DFT results

Calculations on In4HgSeTeS [Pm] (2 + 2 superlattice) with PET-MAD-S 1.6 (machine-learned potential) yield an incompressibility of 38 GPa. With DFT-PBEsol, we obtain for ZrRu2SiGe [P4/mmm] (1 + 1 superlattice) an incompressibility of 193 GPa. Calculations on HfZrNi4Si4 [Cmme] (2 + 2 superlattice) with MACE-MPA-0 (machine-learned potential) yield an incompressibility of 160 GPa. When ZrV2 (Fd-3m) is measured, the bulk modulus is 135.1 GPa (resonant ultrasound spectroscopy). Calculations on C15 ZrV2 [Fd-3m] with vdW-DF2 yield an incompressibility of 129 GPa. Calculations on Co2TiAsP [P3m1] (1/1 SL) with SevenNet-l3i5 (machine-learned potential) yield an incompressibility of 157 GPa. With SevenNet-l3i5 (machine-learned potential), we obtain for Cu2AuNiPt2Fe2 [P-4m2] (1/1 SL) an incompressibility of 163 GPa. Measurements on AlN (wurtzite, P63mc) find a bulk modulus of 202 GPa. With PET-MAD-S 1.6 (machine-learned potential), we obtain for AlN [F-43m] an incompressibility of 192 GPa. With DFT-HSE06, we obtain for AlSe [Fm-3m] an incompressibility of 73 GPa. Calculations on Ti4GeBCP [P-6m2] (2/2 SL) with PET-OMat-S (machine-learned potential) yield an incompressibility of 150 GPa. Calculations on Ti6AlSn [P-6m2] (1 + 1 superlattice) with SevenNet-0 (machine-learned potential) yield an incompressibility of 111 GPa. Calculations on SnInAu2 [P-3m1] (2/2 SL) with PET-OMAD-S (machine-learned potential) yield an incompressibility of 85 GPa. With MACE-MPA-0 (machine-learned potential), we obtain for AlHf3 [Pmmn] an incompressibility of 113 GPa. Calculations on Au2Ag2Pd [Pmmm] (1/1 SL) with PET-OMAD-S (machine-learned potential) yield an incompressibility of 148 GPa. With PET-OMat-S (machine-learned potential), we obtain for Fe2MnGe [P4/mmm] an incompressibility of 168 GPa. With r2SCAN+D3(BJ), we obtain for NbS2H [R3m] an incompressibility of 60 GPa. With PET-OMat-S (machine-learned potential), we obtain for Ru3VNbGe2 [R3m] (1/1 SL) an incompressibility of 208 GPa. With DFT-PBEsol, we obtain for ordered Si0.5Sn0.25Ge0.25 [P-4m2] (3/3 SL) an incompressibility of 69 GPa. Calculations on InGaP2 [P3m1] (2 + 2 superlattice) with DFT-PBEsol yield an incompressibility of 73 GPa. Calculations on HgInAg6Mg4 [P2/m] (1/1 SL) with MACE-MPA-0 (machine-learned potential) yield an incompressibility of 62 GPa. With PET-OMat-S (machine-learned potential), we obtain for Ag2Zn4NiFe [P4/mmm] an incompressibility of 103 GPa. Calculations on BiLaLi2Se4 [P2/m] with PET-OMat-S (machine-learned potential) yield an incompressibility of 36 GPa. With PET-OMat-S (machine-learned potential), we obtain for Sn2Ag3Cu3 [P21/m] (2/2 SL) an incompressibility of 84 GPa. With MACE-MPA-0 (machine-learned potential), we obtain for GaCoMnMo [F-43m] an incompressibility of 185 GPa. With DFT-HSE06, we obtain for ordered CdSe0.5S0.5 [P3m1] (2/2 SL) an incompressibility of 54 GPa. Calculations on Ga2ZnCuZr2Hf2 [R3m] (4/4 SL) with SevenNet-0 (machine-learned potential) yield an incompressibility of 115 GPa. Calculations on ordered LaZn0.5Cd0.5Si [Pc] (2/2 SL) with PET-MAD-S 1.6 (machine-learned potential) yield an incompressibility of 66 GPa. Calculations on Sr2AlInSn3 [Cm] (1 + 1 superlattice) with SevenNet-l3i5 (machine-learned potential) yield an incompressibility of 25 GPa. Calculations on MgCaSrH6 [P-3m1] (2/2 SL) with DFT-PBEsol yield an incompressibility of 51 GPa. Calculations on AgCuRu2Mg4 [P4/mmm] (1/1 SL) with PET-OMAD-S (machine-learned potential) yield an incompressibility of 103 GPa. With DFT-PBEsol, we obtain for CaUSi4 [I-4m2] (1 + 1 superlattice) an incompressibility of 96 GPa. Calculations on CuAlPd2 [Pmmm] (3/3 SL) with DFT-PBEsol yield an incompressibility of 178 GPa. Calculations on NiCoRh6 [Pmma] (2/2 SL) with MACE-MPA-0 (machine-learned potential) yield an incompressibility of 253 GPa.